Calculated properties

Task: estimate the HSE06 result for zinc-blende BP (-1.5% [110] uniaxial strain).
Answer: calculated lowest direct bandgap 4.121 eV
Experimentally, BP (F-43m) has a smallest direct gap of 4.25 eV (film, photo- and electroreflectance).

Task: estimate the r²SCAN result for α-Ti [#194] ((0001) biaxial strain, ε = +3%).
Answer: ρλ figure of merit for basal-plane transport 11.83 10⁻¹⁶ Ω m², ρ_0 × λ (∥ c) 11.68 10⁻¹⁶ Ω m², strain energy 19.92 meV per atom and average in-plane stress (tensile positive) 5.843 GPa

Task: estimate the PET-OMAD-S (machine-learned potential) result for CaF2-type PtAl₂ ((110) biaxial strain, ε = +1.5%).
Answer: volume per atom 17.3 Å³ per atom
In experiments on unstrained PtAl2 (Fm-3m), the volume is 17.20 Å³/atom (diffraction).

Task: estimate the GGA-PBEsol result for cubic CdS [#216] ((110) biaxial strain, ε = +2.25%).
Answer: aggregate compressional wave velocity V_P 4.086 km s⁻¹, shear sound speed (polycrystalline) 1.965 km s⁻¹ and elastic Debye temperature θ_D 224.3 K
Experimentally, unstrained CdS (hexagonal, class 6mm, P63mc) has a transverse speed of sound of 1800 m/s (piezoelectrically stiffened shear mode v4D). Experimentally, unstrained CdS (wurtzite, P63mc) has a longitudinal speed of sound of 4.24 km/s and a Debye temperature of 215 K (calorimetric, low-temperature limit).

Task: estimate the r²SCAN result for alpha-GeTe.
Answer: volume per atom 27.9 Å³ per atom
Measurements on GeTe (Fm-3m) find a volume of 26.81 Å³/atom (diffraction).

Task: estimate the PBE0 result for CuAlO₂ [#194] (at the lattice parameters of CuGaO₂).
Answer: calculated electronic band gap 3.89 eV

Q: What does GW (G0W0 from PBE) give for B4 MgSe (under an applied pressure of 1.5 GPa)?
A: The calculated electronic band gap is 4.22 eV.
When MgSe (zinc blende, F-43m) at ambient pressure is measured, the band gap is 4.05 eV (300 K).

Task: estimate the GGA-PBEsol result for LuPd2Si2 [I4/mmm] (remark: without LO-TO splitting).
Answer: maximum zone-center phonon frequency (no LO-TO splitting) 486 cm^-1